Crystal	Symmetry	Case	Method	Remark	Calculated band gap [eV]	experimental value
monoclinic Ti4NiCu3Al4	Pm	+1.5% isotropic strain within the (001) plane	DFT-PBE	-	0.00	-
trigonal ordered Mg0.5Zn0.5O	P3m1	-1.2% isotropic strain within the (0001) plane	HSE06@PBE	-	3.10	Mg0.5Zn0.5O (alloy): band gap = 4.5 eV (film)
InSe	-	sheet, +0.75% biaxial strain in its plane	HSE06@PBE	-	1.87	-
zircon-type calcium chromate	-	-	DFT-HSE06	-	3.60	-
orthorhombic ordered Ga0.75Al0.25P0.5As0.5	Amm2	[010] axis strained by +2.4%, remaining dimensions unchanged	HSE06@PBE	-	1.55	-
rhombohedral MgPb	R-3m	-	DFT-PBEsol	-	0.00	-
TiZr2S6	-	sheet, -1.2% uniaxial strain in its plane, at right angles to a shortest lattice vector	HSE03	-	1.12	-
monoclinic MnGaS2I	P2/m	-	PBE+U	-	0.81	-
rhombohedral ordered Ge0.7Si0.3	R3m	ε_[11-20] = -3%, uniaxial	DFT-PBE	doubtful: the gap is so narrow that the bands may be crossed or inverted	0.06	-
trigonal YScGaN3	P3m1	-	PBEsol0	-	2.54	-
tetragonal LaCuTi2O6	P4/mmm	-	DFT-PBE	-	1.03	-
GaAlNP	Cm	-3% biaxial strain in the (010) plane	HSE06@PBE	-	1.22	-
cubic BaZrO3	Pm-3m	-	PBE0@PBE	-	5.75	band gap = 5.0 eV (perovskite, powder, optical spectroscopy)
trigonal SrMg2Bi2	P-3m1	-	HSE06@PBE	-	1.03	-
ScSbSe2Te	-	sheet, +1% biaxial strain in its plane	RPBE	-	1.11	-
Cu3Al4	C2/m	-	DFT (LDA)	-	0.00	-